Within DFT (r2SCAN), Cu$_3$BiLa$_2$Sr$_2$KO$_{10}$ [P$\bar{1}$] is found to have an average volume per atom of 14.7 Å³ per atom.
Be$_4$TeS$_3$ [Pmn2$_1$] (face: (1 0 0)) was studied in a search for surface states (r2SCAN), where its theoretical total in-gap energy width of surface states equals 0.18 eV, its theoretical extent of occupied surface states into the band gap equals 0.00 eV and its theoretical in-gap extent of unoccupied surface states below the bulk CBM equals 0.18 eV.
Within DFT (r2SCAN), RbKSn2O3 [R-3m] is found to have a calculated density of 4.35 g/cm3, a formation energy ΔE$_{cp}$ relative to the most competing phases of 9 meV atom⁻¹ and a crystal binding energy relative to isolated atoms of 3.92 eV per atom.
Within DFT (r2SCAN), GeSi$_2$O$_6$ [Pnma] is found to have a calculated density of 4.91 g/cm3, a formation energy ΔE$_{cp}$ relative to the most competing phases of 147 meV atom⁻¹ and a crystal binding energy relative to isolated atoms of 5.80 eV per atom.
Within hybrid DFT (HSE06), Na$_6$B$_2$O$_7$ [Pc] is found to have a theoretical minimum direct band gap of 4.91 eV, a calculated density of 2.47 g/cm3 and a formation energy ΔE$_{cp}$ relative to the most competing phases of 54 meV atom⁻¹.
ZnIrOsV [P4/nmm] was studied in DFT (r2SCAN), where its average volume per atom equals 13.5 Å³ per atom.
LuCaBaHO$_3$ [Pnma] was studied in DFT (r2SCAN), where its theoretical minimum direct band gap equals 3.65 eV.
Within r2SCAN+rVV10, RuZnP$_2$O$_7$ [P2$_1$/c] is found to have a net spin moment of 0.00 μ_B/atom.
Within DFT (r2SCAN), Ti$_6$GeSi(100) surface [P$\bar{4}$] is found to have an electron work function of 3.87 eV.
Within DFT (r2SCAN), Ga$_{15}$CuNi$_{16}$ [Fm$\bar{3}$m] is found to have a heat of formation of -0.35 eV per atom.
TaAlCa$_2$O$_6$ [R3] was studied in hybrid DFT (HSE06), where its theoretical band gap equals 6.14 eV.
CdNiLa$_4$ [F$\bar{4}$3m] was studied in DFT (r2SCAN), where its compression modulus equals 44 GPa.
Within r2SCAN+U+rVV10, columbite nickel niobate is found to have a compression modulus of 172 GPa.
ScSiTe3 [P-1] was studied in r2SCAN+rVV10, where its compression modulus equals 22 GPa.
TaRuO$_5$ [P2/c] was studied in DFT (r2SCAN), where its compression modulus equals 152 GPa.
CuNdO$_3$ [C2/m] was studied in DFT (r2SCAN), where its average volume per atom equals 13.4 Å³ per atom.
As measured, HfO2 (P21/c) has a smallest direct gap of 5.61 eV (monoclinic, powder, 300 K, diffuse reflectance) and a density of 10.108 g/cm³ (monoclinic, baddeleyite type, 298 K, X-ray density). monoclinic HfO2 [P21/c] was studied in hybrid DFT (HSE06), where its theoretical minimum direct band gap equals 5.79 eV, its calculated density equals 10.08 g/cm3 and its formation energy ΔE$_{cp}$ relative to the most competing phases equals -378 meV atom⁻¹.
Within TASK, Os2GeSi2 [Pbcn] is found to have a theoretical TASK lowest direct band gap minus fundamental band gap of 0.00 eV.
Experiment gives La2Hf2O7 (Fd-3m) a highest zone-centre phonon of 755 cm⁻¹ (pyrochlore, powder, highest Raman-active mode, F2g, Raman spectroscopy). pyrochlore lanthanum hafnate [Fd$\bar{3}$m] was studied in DFT (r2SCAN) (remark: without LO-TO splitting), where its highest-frequency Γ mode without LO–TO splitting equals 758 cm⁻¹.
Within r2SCAN+rVV10, ScBi$_2$YO$_8$ [P2/c] is found to have an average volume per atom of 12.7 Å³ per atom.
The (10-10) surface of SnGe6 [R-3] was studied in r2SCAN+rVV10, where its electron work function equals 4.55 eV.
Within DFT-PBEsol, V$_3$Al$_2$Na$_3$O$_{12}$ [Ia$\bar{3}$d] is found to have a G of 60 GPa and a Young's modulus of 150 GPa.
Within DFT (r2SCAN), Rh$_6$NiMg$_4$As$_6$ [P4$_2$/mmc] is found to have a heat of formation of -0.66 eV per atom.
Within DFT (r2SCAN), In2HfO5 [Pnma] is found to have an average volume per atom of 12.8 Å³ per atom.
Within DFT-PBEsol, CaF2-type cobalt disilicide is found to have a net spin moment of 0.00 μ_B/atom.
Within hybrid DFT (HSE06), Gd$_2$Ge$_2$O$_7$ (gadolinium pyrogermanate) [P4$_1$2$_1$2] is found to have a theoretical minimum direct band gap of 5.67 eV.
The (312) surface of SrAu4Zn2 [I4/mmm] was studied in DFT (r2SCAN), where its surface energy equals 0.80 J/m².
Within DFT (r2SCAN), the (201) surface of Mo6ZnP [Pm-3] is found to have a surface energy of 2.63 J/m².
Within DFT (r2SCAN), Mn$_5$Ge$_4$O$_{18}$ [P$\bar{4}$2$_1$m] is found to have a calculated density of 5.68 g/cm3, a formation energy ΔE$_{cp}$ relative to the most competing phases of 2 meV atom⁻¹ and a crystal binding energy relative to isolated atoms of 4.99 eV per atom.
Bi$_7$La$_8$IO$_{32}$ [P1] was studied in hybrid DFT (HSE06), where its theoretical band gap equals 1.00 eV.
Within DFT (r2SCAN), Zr9Ta7N24 [R3] is found to have a compression modulus of 248 GPa.
Al$_2$MnTe$_4$ [I$\bar{4}$2m] was studied in hybrid DFT (HSE06), where its net spin moment equals 0.00 μ_B/atom.